Calculated properties

| Formula | Space group | System | Theory | Remark | Result | measured |
|---|---|---|---|---|---|---|
| AlB3N2P2 | R3m | at 9 GPa | GFN1-xTB (tight binding) | - | volume 10 Å³/atom | - |
| Cs3BiCl6 | Fm-3m | - | GGA-PBEsol | - | calculated band gap 3.9 eV | - |
| TaZrSi2 | R-3m | +2% biaxial strain in the (0001) plane, other dimensions held | r²SCAN | - | DOS at E_F 0.563 states/eV per atom; total energy per atom referenced to zero strain 13.16 meV atom⁻¹; mean in-plane stress σ_∥ (positive = tensile) 5.641 GPa | - |
| Te2GeO6 | P21/c | +1% uniaxial strain along [001] | GGA-PBEsol | - | volume 15 Å³/atom | unstrained Te2GeO6 (P21/c): volume = 14.81 Å³/atom (293 K, diffraction) |
| Ga5P2Bi3 | Imm2 | -4.5% biaxial strain in the (100) plane | PET-OMAD-S (machine-learned potential) | - | volume 25 Å³/atom | - |
| Pb7Si3 | R3m | - | SevenNet-l3i5 (machine-learned potential) | without LO-TO splitting | highest Γ-point phonon frequency 426 cm⁻¹ | - |
| Ta2AsP | Imm2 | -3% biaxial strain in the (001) plane, other dimensions held | rSCAN | - | calculated band gap 0.0 eV | - |
| HfTiTa2O8 | C222 | - | r²SCAN | - | total magnetic moment per atom 0.1 μ_B/atom | - |
| titanium orthosilicate | Cmmm | +1% biaxial strain in the (010) plane | rigid-ion Morse (force field) | - | total energy per atom referenced to zero strain 3.732 meV atom⁻¹; mean in-plane stress σ_∥ (positive = tensile) 6.262 GPa | - |
| Sn2HfSiO8 | Cmm2 | - | GGA-PBEsol | - | volume 11 Å³/atom | - |
| WSiC2 | P63mc | - | PET-MAD-S 1.6 (machine-learned potential) | - | volume 11 Å³/atom | - |
| L21 ScCu2In | - | - | DFT-LDA | - | volume 15 Å³/atom | volume = 16.09 Å³/atom (diffraction) |
| VWS3Se | P3m1 | - | PW91 | - | density of states N(E) averaged over approximately E_F ± 0.2 eV 0.330 states/eV per atom; spin polarisation near the Fermi level -47.92 %; largest local spin magnetic moment μ_spin 0.721 μ_B | - |
| TiTaSi2 | Immm | - | GGA-PBE | - | volume 15 Å³/atom | - |
| CoPt3Si4 | Pm | - | DFT-LDA | doubtful: it includes the strain energy of another functional's geometry | ΔE_f -0.7 eV atom⁻¹ | - |
| CuGe2Zn3O6 | P4mm | at 6 GPa | MS2 | doubtful | density of states N(E) averaged over approximately E_F ± 0.4 eV 0.141 states/eV per atom | - |
| PtPd3CuAl3 | P4mm | - | GGA-PBE | - | volume 14 Å³/atom | - |
| GeC4Si3 | P3m1 | at 10 GPa | GGA-PBE | - | electron effective mass 0.50 m0 | - |
| fluorite-type bismuth tetroxide | - | - | PET-MAD-S 1.6 (machine-learned potential) | - | v_L (polycrystal) 4.588 km/s; transverse elastic wave velocity in the polycrystal 2.705 km/s; Debye temperature from elastic constants 374.1 K | - |
| Be12Ta | I4/mmm | - | RPBE | - | density of states N(E) averaged over approximately E_F ± 0.4 eV 0.183 states/eV per atom | - |
| La4Mn3O10 | I4/mmm | - | PBE+U | - | volume 13 Å³/atom | - |
| MgZnO2 | Pmc21 | +2% uniaxial strain along [100] | PET-OMat-S+D3(BJ) (machine-learned potential) | - | volume 12 Å³/atom | - |
| HfZr3S8 | I-42m | - | GGA-PBE | - | electron effective mass 0.28 m0 | - |
| cadmium germanium diarsenide | Aem2 | +0.8% biaxial strain in the (100) plane | PET-MAD-S 1.6 (machine-learned potential) | - | total energy per atom referenced to zero strain 1.161 meV atom⁻¹; mean in-plane stress σ_∥ (positive = tensile) 0.886 GPa | - |
| NbZr2O6 | P-3m1 | +2.4% biaxial strain in the (0001) plane | LAK | doubtful: the average over energy may be far from the value at the Fermi level itself, and can even change the other way | density of states N(E) averaged over approximately E_F ± 0.2 eV 0.681 states/eV per atom | - |
| Li2MnNbO4 | Imma | - | GGA-PBE | - | total magnetic moment per atom 0.6 μ_B/atom | - |
| NiFe | Pm-3m | - | r²SCAN | - | density of states N(E) averaged over approximately E_F ± 0.2 eV 1.263 states/eV per atom; average Fermi velocity 2.975 10⁵ m/s; spin polarisation near the Fermi level -77.14 %; largest local spin magnetic moment μ_spin 3.047 μ_B | NiFe (alloy, Fm-3m): ordered moment = 2.6 μB (for Fe, neutron diffuse scattering) |
| palladium diselenide | P63/mmc | - | rev-vdW-DF2 | - | calculated band gap 0.0 eV | PdSe2 (layered pentagonal, Pbca): band gap = 0.49 eV (300 K, photoconductor spectral response) |
| LaCrTeO6 | P-31c | +0.75% uniaxial strain along [11-20] | r²SCAN | - | volume 13 Å³/atom | - |
| BaSrHf2O6 | P4/mmm | +1.6% biaxial strain in the (110) plane | PET-OMat-S+D3(BJ) (machine-learned potential) | - | volume 15 Å³/atom | - |
| HfMoS4 | Pm | - | HSE | - | calculated band gap 0.0 eV | - |
| PtCuAl4 | P4/mmm | - | DFT-LDA | - | volume 16 Å³/atom | - |